1. Hg2PO3F in Ibam: r²SCAN volume per atom 17.8 Å3/atom [experiment: volume 17.48 Å³/atom (298 K, diffraction)]